Computed values

[vdW-DF-cx] intermetallic CuCo3PtNi3 (P-4m2, No. 115): volume = 11.2 Å³/atom
[WC] intermetallic RuCuAl2 (Cmme, No. 67), -2.4% axial strain in the [100] direction: calculated band gap = 0.00 eV
[r2SCAN] rock-salt caesium bromide (Fm-3m, No. 225): volume = 49.0 Å³/atom
[PBEsol] B2Te5 (I4/m, No. 87): hole mass (harmonic mean over directions) = 0.293 m_e
[PBEsol] β-trigermanium tetranitride (P6_3/m, No. 176), +0.5% axial strain in the [1-100] direction: energy relative to the unstrained cell = 0.179 meV/atom, uniaxial stress, positive in tension = 1.054 GPa
[HSE06@PBE] Mo2SeS3, atomically thin sheet, uniaxial strain ε_xx = -2.4%, x ∥ shortest lattice vector: calculated smallest direct gap = 2.307 eV
[PBEsol] Ga2SeS, atomically thin sheet: mean in-plane Young's modulus of the sheet = 77.00 N/m
[PW91] Ir2GeSi (Pmn21): density of states within about 0.2 eV of the Fermi level = 0.514 states/eV per atom
[rVV10] Mo2SeTe3 (P3m1), +2% uniaxial strain along [0001]: energy relative to the unstrained cell = 1.386 meV/atom, uniaxial stress, positive in tension = 0.836 GPa
[PW91] TaAs (P63/mmc) (remark: doubtful: it includes the strain energy of another functional's geometry): energy relative to the I41md structure = 84.52 meV/atom
[PBE] intermetallic Li4Rh2MgPb (R3m, No. 160): density of states within about 0.2 eV of the Fermi level = 0.361 states/eV per atom
[PBE+D3] SiO2 (P3121), +3.6% biaxial strain in the (0001) plane: calculated smallest direct gap = 6.422 eV; vs observed: unstrained SiO2 (P42/mnm): optical gap 8.75 eV (single crystal, 290 K, optical absorption threshold)